Simulation summary

1. HfAg2Zn (space group Fm-3m): MACE-MPA-0 (machine-learned potential) lowest zone-centre optic mode frequency (negative when imaginary) 97.79 1/cm
2. VRh7 (space group Fm-3m): PBEsol+DMFT theoretical bandgap 0.00 eV
3. full-Heusler HfCo2Ga, uniaxially strained by -3% along [111], zero transverse strain: PBEsol density of states within about 0.2 eV of the Fermi energy 0.466 states/eV per atom, Fermi-surface average of vF 3.303 10⁵ m/s, spin polarisation near the Fermi level 49.84 %, maximum local spin moment 0.542 Bohr magnetons, strain energy 13.32 meV atom⁻¹, stress along the uniaxial loading direction (positive for tension) -11.29 GPa
4. VWRhPt (space group Pmmm): PET-OMat-S (machine-learned potential) bulk modulus K 260 GPa
5. scheelite-type YVO4 (space group I41/a): PBEsol+U volume per atom 11.7 Å^3/atom; vs measured: YVO4 (I41/amd): volume = 13.28 Å³/atom (diffraction)
6. alpha-ThSi2-type LaSi2: MACE-MPA-0 (machine-learned potential) volume per atom 21.4 Å^3/atom
7. tetragonal ZrOS (space group P4/nmm): PBEsol volume per atom 13.4 Å^3/atom; vs measured: ZrOS (P213): volume = 15.40 Å³/atom (diffraction)
8. Hf3ZrGe4 (space group Cm): rev-vdW-DF2 (remark: doubtful: it includes the strain energy of another functional's geometry) mixing energy relative to ZrGe and HfGe in the Cmcm structure 0.146 meV atom⁻¹
9. Lu2AsBi (space group R-3m), (0001)-plane biaxial strain: +2.4%, cell clamped out of plane: HSE06 density of states within about 0.2 eV of the Fermi energy 0.102 states/eV per atom, strain energy 14.34 meV atom⁻¹, half-trace of the in-plane stress tensor (compression negative) 3.442 GPa
10. high-temperature hexagonal BaAl2O4, uniaxial strain ε = +1.5% along [0001]: r²SCAN strain energy 1.946 meV atom⁻¹, stress along the uniaxial loading direction (positive for tension) 3.009 GPa
11. AlYO3 (space group R-3): PBEsol directional harmonic mean hole mass ⟨1/mh*⟩⁻¹ 1.650 m_0, Hill shear modulus 70.28 GPa, VRH Young's modulus 186.4 GPa, C11 304.2 GPa, C12 159.1 GPa
12. SrCa2MgO4 (space group Cmmm): r²SCAN volume per atom 13.4 Å^3/atom